## WMoS4 in P-6m2, +1% biaxial strain in the (0001) plane
LDA results
remark: doubtful: it includes the strain energy of another functional's geometry
strain energy: 8.415 meV per atom

## alpha-quartz silica in No. 154, +1% (0001) biaxial strain
PET-OMAD-S+D3(BJ) (machine-learned potential) results
volume per atom: 12.6 A^3/atom
lab value: unstrained SiO2 (P3221): volume 12.54 Å³/atom (diffraction)

## Sn2ZrTiO6 in No. 25
PBEsol results
remark: doubtful
hole effective mass (harmonic mean over directions): 0.471 mₑ

## La2Sb in No. 139, -2% (001) biaxial strain
PBE results
computed Eg: 0.00 eV
lab value: unstrained La2Sb (I4/mmm): band gap 0 eV (a metal, no gap)

## TiVO4 in No. 31
LDA results
largest local spin magnetic moment μ_spin: 0.825 Bohr magnetons

## Sb2STe2, two-dimensional (2D) nanosheet
PBEsol results
remark: doubtful
electron affinity: 4.89 eV

## Zr4Se5S3 in No. 8, at the lattice parameters of Mo4Se5S3
rev-vdW-DF2 results
computed Eg: 0.00 eV

## Sn2Ge2Se3Te in Pm, +0.8% uniaxial strain along [010]
HSE06@PBE results
computed Eg: 0.69 eV